We ran r2SCAN+rVV10 on tetragonal Ba4Sb2O [I4mm] and found that its rigidity modulus is 21 GPa and its elastic modulus is 53 GPa.
We ran DFT (LDA) on Hf2CuGe4 [Cmcm] and found that its rigidity modulus is 86 GPa and its elastic modulus is 214 GPa.
We ran r2SCAN+U on monoclinic Ba2CaCoNb2F14 [C2/c] and found that its rigidity modulus is 21 GPa and its elastic modulus is 57 GPa.
When AlB2-type magnesium diboride [P6/mmm] is calculated with r2SCAN+rVV10, the rigidity modulus is 129 GPa and the elastic modulus is 303 GPa. When MgB2 (P6/mmm) is measured, the shear modulus is 115.3 GPa (ceramic, resonant ultrasound spectroscopy) and the Young's modulus is 272.5 GPa (ceramic, resonant ultrasound spectroscopy).
We ran DFT-r2SCAN on orthorhombic iron tetraboride [Pnnm] and found that its rigidity modulus is 207 GPa and its elastic modulus is 499 GPa.
When triclinic NaErP2S6 [P-1] is calculated with DFT-r2SCAN, the rigidity modulus is 17 GPa and the elastic modulus is 43 GPa.
We ran DFT-r2SCAN on tetragonal NaZn2GaTe4 [I-4] and found that its rigidity modulus is 13 GPa and its elastic modulus is 36 GPa.
We ran r2SCAN+rVV10 on trigonal BiScTeO6 [P-31c] and found that its rigidity modulus is 65 GPa and its elastic modulus is 169 GPa.